Calculated properties

| formula | symmetry | case | functional | remark | result | measured |
|---|---|---|---|---|---|---|
| Au4Mn | I4/m | (110)-oriented surface, 13.6 Å thick film | GGA-PBEsol | - | work function 5.0 eV | - |
| Cu5Lu | I-4m2 | neutral Lu antisite on the Cu site (6-fold site), -2% biaxial (001) strain, 24-atom supercell, Cu-rich conditions | PET-OMat-S (machine-learned potential) | - | defect formation energy 2.6 eV | - |
| GeSiO4 | P21/c | (001) surface, 7.0 Å film | GGA-PBEsol | - | electron affinity 4.4 eV | - |
| CoNiPt2 | Pmmm | (110)-oriented surface, 6.4 Å thick film | GGA-PBEsol | - | density of states within about 0.2 eV of the Fermi level 1.314 states/eV per atom; spin polarisation near the Fermi level -63.61 %; largest spin moment on one atom 2.003 μB | - |
| double perovskite tricalcium tungstate | - | - | r²SCAN | - | energy of formation -3.1 eV/atom | formation enthalpy -2933 kJ/mol, or -3.0399 eV/atom (298 K) |
| Al2AsSb | P3m1 | - | GGA-PBE | - | bulk modulus 56 GPa | - |
| AgAl | R-3m | (11-20)-oriented surface, 8.8 Å thick film | GGA-PBEsol | - | density of states within about 0.2 eV of the Fermi level 0.422 states/eV per atom | - |
| AlInN4Sc2 | Pmm2 | neutral vacant In site, -1.6% biaxial strain in the (001) plane of the ordered structure, 32-atom supercell | GGA-PBEsol | doubtful: the moment doesn't fit the electron count, so bands are partly filled on this k-mesh | net spin moment of the cell 1.149 μB; largest spin moment on one atom 0.124 μB | - |
| rubidium bromide | Pm-3m | (110)-oriented surface, 16.8 Å thick film | LDA | - | mean distance to the nearest neighbour 3.420 Å; distance between the film's outermost nuclei 14.05 Å; shortest distance between two atoms 3.394 Å | - |
| indium antimonide-I | - | - | PET-OMAD-S (machine-learned potential) | - | volume 35 Å³/atom | volume 33.85 Å³/atom (diffraction) |
| AuAlTe2 | R3m | (11-20) surface, 8.9 Å film | vdW-DF-cx | - | electron affinity 3.8 eV | - |
| AlGaInSb3 | Cm | (010)-oriented surface, 19.9 Å thick film | PBE+D3 | - | ionization energy 4.4 eV | - |
| Ge2Si | P3m1 | neutral vacant Si site (next to 4 Ge), Si-rich limit, 36-atom supercell | RPBE | doubtful: it includes the strain energy of another functional's geometry | defect formation energy 2.2 eV | - |
| Ti2Zr | P-6m2 | - | r2SCAN+rVV10 | - | density of states within about 0.2 eV of the Fermi level 1.033 states/eV per atom; mean Fermi velocity 2.396 10⁵ m/s | - |
| zinc-blende aluminum nitride | - | (110)-oriented surface, 7.8 Å thick film | r2SCAN+D3(BJ) | doubtful: it includes the strain energy of another functional's geometry | surface energy 2.7 J/m2 | - |
| SnGeSe4 | P2/m | sheet, 1 layer | revPBE+D3(BJ) | doubtful: it includes the strain energy of another functional's geometry | energy of formation -0.1 eV/atom | - |
| TiAl3O6 | R3 | - | GGA-PBEsol | - | calculated band gap 0.0 eV | - |
| Ge4HfSi4Ti2Zr | P2 | - | PET-OMat-S (machine-learned potential) | - | bulk modulus 118 GPa | - |
| InGaN2 | - | (11-20) film, about 8 Å thick (on the ordered crystal's own axes), with Al for the outermost In | LDA | - | electron affinity 4.7 eV | - |
| BrPV | P3m1 | two-dimensional structure, 2 monolayers | optB88-vdW | - | net moment 0.3 μB/atom | - |
| Ag6InSn | Pmm2 | neutral Sn vacancy, 32-atom cell, from the pure elements | GGA-PBE | doubtful | defect formation energy -0.5 eV | - |
| CaINiP | R3m | two-dimensional structure, number of layers: 1 | LDA | - | density of states within about 0.2 eV of the Fermi level 0.784 states/eV per atom | - |
| lanthanum oxyiodide | P4/nmm | neutral vacant La site, 24 atoms/cell | PBE+D3(BJ) | - | net spin moment of the cell 1.043 μB; largest spin moment on one atom 0.099 μB | - |
| Pt4S7Se | - | two-dimensional structure | GGA-PBE | doubtful | electron affinity 4.7 eV | - |